Calculated properties

DFT-PBE predicts that ordered TaAs$_{0.5}$P$_{0.5}$ in Imm2 has a unit-cell parameter a of 3.377 Å, a b-axis lattice constant of 3.418 Å and a cell length c of 11.59 Å.
DFT-PBEsol gives Sn3Ge4Si5 in P3m1 a unit-cell parameter a of 4.074 Å and a cell length c of 20.26 Å.
DFT-PBEsol gives NbCo$_{6}$Ge$_{6}$ (niobium cobalt germanide) in P6/mmm a unit-cell parameter a of 4.954 Å, a cell length c of 7.659 Å, a mass density of 8.999 g/cc, a ⟨d$_{NN}$⟩ of 2.421 Å and a minimum interatomic distance of 2.384 Å.
DFT-PBEsol predicts that BaAgNiP2 in I-4m2 has a unit-cell parameter a of 4.110 Å, a cell length c of 11.52 Å, a mass density of 6.242 g/cc, a ⟨d$_{NN}$⟩ of 2.592 Å and a minimum interatomic distance of 2.407 Å.
DFT-PBEsol gives a nanosheet of TiSSe a unit-cell parameter a of 3.414 Å and a geometric thickness (center to center of the outermost atoms) of 2.969 Å.
DFT-PBEsol gives Cs substituting for Sr in BaSrTiSnO6 in F-43m (1 in 4) a unit-cell parameter a of 8.075 Å, an average bond length at the dopant site (12 nearest neighbors) of 2.979 Å and a relative variation of the volume per atom of 1.236 %.
DFT-PBEsol gives Y$_{2}$HfGeO$_{7}$ in Cm a unit-cell parameter a of 6.857 Å, a b-axis lattice constant of 9.258 Å, a cell length c of 5.270 Å, a mass density of 5.474 g/cc, a ⟨d$_{NN}$⟩ of 1.908 Å and an angle between the a and c axes of the conventional cell of 101.2 °.
DFT-PBEsol predicts that BaCuF$_{4}$ (barium copper fluoride) in Cmc2$_{1}$ has a unit-cell parameter a of 4.240 Å, a b-axis lattice constant of 14.26 Å and a cell length c of 5.679 Å. Experiment gives it a = 4.476, b = 13.972, c = 5.551 Å (on the paper's own axes).
PBE+D3(BJ) gives ordered In$_{0.5}$Ga$_{0.5}$S$_{0.75}$Se$_{0.25}$ in P3m1 (ε$_{biaxial}$ = +1.5%, strain plane (0001)) a unit-cell parameter a of 3.821 Å and a cell length c of 15.84 Å.
DFT-PBEsol predicts that SnGe$_{2}$SeTe$_{2}$ in P3m1 has a unit-cell parameter a of 4.170 Å and a cell length c of 10.55 Å.
PBE+D3(BJ) predicts that Pt4SSe3Te4 in P3m1 has a unit-cell parameter a of 3.898 Å and a cell length c of 19.48 Å.
DFT-PBEsol gives TiAl (titanium aluminide) in Pmmm a unit-cell parameter a of 3.034 Å, a b-axis lattice constant of 3.783 Å, a cell length c of 8.531 Å, a mass density of 3.807 g/cc, a ⟨d$_{NN}$⟩ of 2.808 Å and a minimum interatomic distance of 2.806 Å. As measured, TiAl (P4/mmm) has a density of 3.91 g/cm³.
DFT-PBE gives Ga substituting for Al (6-fold site) in delta-Al3Ni2 in P-3m1 (1 in 18) a unit-cell parameter a of 4.034 Å, a cell length c of 4.935 Å, an average bond length at the dopant site (6 nearest neighbors) of 2.441 Å and a relative variation of the volume per atom of 0.230 %.
DFT-PBEsol gives HgZn5Se2Te4 in P3m1 a unit-cell parameter a of 4.241 Å and a cell length c of 20.92 Å.
DFT-PBEsol predicts that Ba$_{2}$SrTi$_{3}$O$_{9}$ (barium strontium titanium oxide) in P4mm has a unit-cell parameter a of 3.945 Å and a cell length c of 12.02 Å.
DFT-PBEsol predicts that KAgBr$_{2}$ (potassium silver bromide) in P$\bar{3}$m1 has a unit-cell parameter a of 4.237 Å and a cell length c of 7.235 Å.
DFT-PBE predicts that intermetallic YRuBi in F$\bar{4}$3m has a unit-cell parameter a of 6.658 Å, a mass density of 8.978 g/cc, a ⟨d$_{NN}$⟩ of 2.883 Å and a minimum interatomic distance of 2.883 Å.
DFT-PBEsol predicts that an antimony atom occupying a germanium lattice site (site 2 of 3) in ordered Ge$_{0.875}$Si$_{0.125}$ in R3 (7.14% Sb-doped) has a unit-cell parameter a of 9.872 Å, a cell length c of 6.033 Å, an average bond length at the dopant site (4 nearest neighbors) of 2.665 Å and a relative variation of the volume per atom of 3.231 %.
DFT-r2SCAN predicts that NbVO$_{4}$ (niobium vanadium oxide) in Cmmm has a unit-cell parameter a of 6.677 Å, a b-axis lattice constant of 6.570 Å, a cell length c of 3.018 Å, a mass density of 5.213 g/cc, a ⟨d$_{NN}$⟩ of 1.987 Å and an average distance from Nb to its 6 nearest neighbors of 1.989 Å.
DFT-PBE gives a scandium atom occupying a hafnium lattice site (site 2 of 2) in ordered Hf$_{0.6}$Zr$_{0.4}$C in C2/m (1 of 9 replaced) a unit-cell parameter a of 5.728 Å, a b-axis lattice constant of 3.305 Å, a cell length c of 13.63 Å, an average bond length at the dopant site (6 nearest neighbors) of 2.355 Å and a relative variation of the volume per atom of 0.052 %.
r2SCAN+D3(BJ) predicts that WMoS4 in Cm has a unit-cell parameter a of 12.45 Å, a b-axis lattice constant of 3.172 Å, a cell length c of 5.495 Å, a mass density of 6.312 g/cc, a ⟨d$_{NN}$⟩ of 2.400 Å and an angle between the a and c axes of the conventional cell of 98.46 °.
DFT-PBEsol predicts that an arsenic atom occupying a silicon lattice site in CoNi$_{3}$Si$_{8}$ (cobalt nickel silicide) in Pm$\bar{3}$m (12.5% As-doped) has a unit-cell parameter a of 5.422 Å, an average bond length at the dopant site (4 nearest neighbors) of 2.397 Å and a relative variation of the volume per atom of 3.735 %.
DFT-PBE predicts that an indium atom occupying a gold lattice site in intermetallic Mo$_{6}$IrAu in Pm$\bar{3}$ (1 of 4 replaced) has a unit-cell parameter a of 5.030 Å, an average bond length at the dopant site (12 nearest neighbors) of 2.842 Å and a relative variation of the volume per atom of 0.354 %.
DFT-PBEsol predicts that ordered WGe$_{0.75}$Si$_{1.25}$ in Pm has a unit-cell parameter a of 4.594 Å, a b-axis lattice constant of 4.590 Å and a cell length c of 7.957 Å.
DFT-PBE predicts that a zinc atom occupying an indium lattice site in ordered In$_{0.5}$Al$_{1.5}$O$_{3}$ in R3 (1 of 4 replaced) has a unit-cell parameter a of 4.984 Å, a cell length c of 13.43 Å, an average bond length at the dopant site (6 nearest neighbors) of 2.154 Å and a relative variation of the volume per atom of -1.085 %.
DFT-PBEsol gives Ag (silver) a unit-cell parameter a of 4.054 Å, a mass density of 10.75 g/cc, a ⟨d$_{NN}$⟩ of 2.867 Å and a minimum interatomic distance of 2.867 Å. In experiments on it, a = 4.09 Å (fcc, in calcined multiphase oxide composite powder, XRD Rietveld refinement) and the density is 10.5 g/cm³ (pure).
DFT-PBEsol predicts that a barium atom occupying a lanthanum lattice site in intermetallic LaPt$_{5}$ in P6/mmm (1 of 6 replaced) has a unit-cell parameter a of 5.395 Å, a cell length c of 4.362 Å, an average bond length at the dopant site (18 nearest neighbors) of 3.378 Å and a relative variation of the volume per atom of 0.572 %.
DFT-PBE gives ordered Cd$_{0.2}$Zn$_{0.8}$S$_{0.2}$Te$_{0.8}$ in Imm2 a unit-cell parameter a of 4.343 Å, a b-axis lattice constant of 21.54 Å, a cell length c of 6.131 Å, a mass density of 5.305 g/cc, a ⟨d$_{NN}$⟩ of 2.571 Å and a minimum interatomic distance of 2.370 Å.
DFT-PBE predicts that a mercury atom occupying a gallium lattice site in CuGaTi$_{2}$O$_{6}$ (copper gallium titanium oxide) in R3 (1 of 4 replaced) has a unit-cell parameter a of 5.154 Å, a cell length c of 14.13 Å, an average bond length at the dopant site (6 nearest neighbors) of 2.335 Å and a relative variation of the volume per atom of 3.470 %.
r2SCAN+rVV10 gives Br substituting for Se (site 2 of 4) in Nb2WMoSe8 in Pmm2 (1 in 16) a unit-cell parameter a of 3.382 Å, a b-axis lattice constant of 13.05 Å, a cell length c of 5.859 Å, an average bond length at the dopant site (3 nearest neighbors) of 2.691 Å and a relative variation of the volume per atom of 0.309 %.
PBE+D3(BJ) predicts that ordered MoS$_{0.5}$Se$_{1.5}$ in P3m1 has a unit-cell parameter a of 3.246 Å and a cell length c of 12.57 Å.
DFT-PBEsol predicts that a cadmium atom occupying a silver lattice site in intermetallic AgAu in R$\bar{3}$m (1 of 16 replaced) has a unit-cell parameter a of 2.881 Å, a cell length c of 14.10 Å, an average bond length at the dopant site (12 nearest neighbors) of 2.895 Å and a relative variation of the volume per atom of 0.448 %.